tetragonal Sr4Zn (I4/m), (101) facet, 3.7 Å thin film
functional: WC
remark: doubtful: it includes the strain energy of another functional's geometry
γ_surf: 0.73 J/m2

orthorhombic Sr2SiO4 (Fddd)
functional: PBEsol+D3(BJ)
remark: doubtful: it includes the strain energy of another functional's geometry
formation energy per atom: -3.10 eV atom⁻¹
observed: Sr2SiO4 (phase not stated): formation enthalpy -2304.5 kJ/mol (298 K)

Hf2WPt (Cmmm)
functional: r2SCAN
K_0: 190 GPa

monoclinic Hf2TiN2 (C2/m)
functional: PBEsol+DMFT
largest local d moment surviving at long times in the paramagnet: 0.090 μB
largest instantaneous d-shell moment m_inst: 1.497 μB
m*/m_band: 1.075

trigonal AuCu5Sn4Bi2 (P3m1), Ag substitutional on Bi (next to 6 Cu), sublattice concentration 1/6
functional: r2SCAN
density of states within about 0.4 eV of the Fermi energy: 0.341 states/eV per atom

orthorhombic V3GeO8 (Immm)
functional: r2SCAN
average nearest-neighbor distance around V (CN = 6): 1.929 Å

monoclinic KH3Cu2Se2O10 (C2/m), neutral missing Cu atom, 36-atom simulation cell
functional: PBEsol
M_tot per cell: 1 μB
largest atomic spin magnetic moment: 0.566 μB

rhombohedral Zn4S3Te (R3m), (11-20) facet, 7.8 Å thin film
functional: r2SCAN+D3(BJ)-ATM
calculated E_g: 2.46 eV

rhombohedral Mg4NiAu2 (R-3m)
functional: LDA
remark: doubtful: it includes the strain energy of another functional's geometry
formation energy per atom: -0.44 eV atom⁻¹

monoclinic Hf2Sn2PtSe10 (Cm), two-dimensional structure, 1-layer-thick film
functional: HISS+SOC
valence band maximum below the vacuum level: 6.37 eV

IrSiTe (P21/c), (010) surface, 12.5 Å film
functional: PBEsol
valence band maximum below the vacuum level: 5.00 eV

monoclinic Au4Sn2Bi3 (C2/m)
functional: PBEsol
mean atomic volume: 24.4 Å3/atom

monoclinic Hf3TiN4 (C2/m), neutral missing Hf atom (site 3 of 4), 48-atom simulation cell, with respect to the elemental phases
functional: PBEsol
energy of formation: 2.95 eV

hexagonal NaGeP (P6_3mc), neutral missing P atom, 24-atom simulation cell, with respect to the elemental phases
functional: revTPSS
remark: doubtful: it includes the strain energy of another functional's geometry
energy of formation: 1.77 eV

orthorhombic Sc4AsSb3 (Cmmm)
functional: SOGGA
density of states within about 0.4 eV of the Fermi energy: 0.221 states/eV per atom

La3MnGa3Ge2 (P-62m)
functional: PBEsol
remark: not the ground state
mean atomic volume: 21.5 Å3/atom

orthorhombic Cd8STe7 (Amm2)
functional: HSE06
calculated widest DOS gap near the Fermi level E_F: 1.385 eV
calculated E_gap (HOMO-LUMO): 1.385 eV

tetragonal Ti2MoPd (P4/mmm), Cr substitutional on Mo, sublattice concentration 1/8
functional: r2SCAN+rVV10
density of states within about 0.4 eV of the Fermi energy: 0.700 states/eV per atom

Au2GaSb (I-42d), (110) surface, 11.2 Å film
functional: HSE06
calculated E_g: 0.00 eV

tetragonal HfTe (P4/nmm), two-dimensional structure, 1-layer-thick film
functional: LDA
formation energy per atom: -0.65 eV atom⁻¹

monoclinic Au5Ag5Sn2 (C2/m), Pd substitutional on Au (next to 7 Ag, 3 Au and 2 Sn), sublattice concentration 1/15
functional: r2SCAN
density of states within about 0.4 eV of the Fermi energy: 0.287 states/eV per atom

tetragonal Pt3AuZn4 (P4/mmm), (110) facet, 10.1 Å thin film
functional: HSE06
remark: doubtful: it includes the strain energy of another functional's geometry
γ_surf: 1.52 J/m2

rhombohedral Sr2AgO2Br (R-3m), (11-20) facet, 4.0 Å thin film
functional: HSE12s
E_vac − E_CBM: 1.52 eV

β-InSe, Fe substitutional on In, sublattice concentration 1/16
functional: r2SCANh
calculated widest DOS gap near the Fermi level E_F: 0.937 eV
calculated E_gap (HOMO-LUMO): 0.937 eV
M_tot per cell: 5 μB
largest atomic spin magnetic moment: 3.749 μB
observed: undoped InSe (P63/mmc): band gap 1.27 eV (300 K, optical absorption)

tetragonal WPd8 (I4/mmm)
functional: EAM (force field)
remark: without LO-TO splitting
highest Γ-point phonon frequency: 181 cm^-1

monoclinic VSn2NbS8 (P2/m), Se substitutional on S (site 2 of 4), sublattice concentration 1/16
functional: rVV10
density of states within about 0.4 eV of the Fermi energy: 0.326 states/eV per atom
spin polarisation of the electronic states near the Fermi level: 62.46 %
M_tot per cell: 3.773 μB
largest atomic spin magnetic moment: 1.498 μB

rhombohedral Ge2Bi2Te5 (R3m), Cd substitutional on Bi (site 2 of 2), sublattice concentration 1/8
functional: r2SCAN+rVV10
substitutional energy: -0.32 eV

cubic CuCr4AlSe8 (F-43m), I substitutional on Se (next to 3 Cr and 1 Cu), dopant: I, 12.5%
functional: r2SCAN
M_tot per cell: 12.97 μB
largest atomic spin magnetic moment: 3.386 μB

rhombohedral FePtPdNi (R3m), (11-20) facet, 6.7 Å thin film
functional: r2SCAN
work function: 4.51 eV

monoclinic HfSbS4 (C2/m)
functional: rVV10
mean atomic volume: 23.7 Å3/atom

In3AsSb2 (Cmc21), (010) surface, 9.3 Å film
functional: PBEsol
density of states within about 0.2 eV of the Fermi energy: 0.335 states/eV per atom

tetragonal Hf4ZnGa (P4/mcc), Tl substitutional on Ga, sublattice concentration 1/4
functional: PBEsol
substitutional energy: 1.81 eV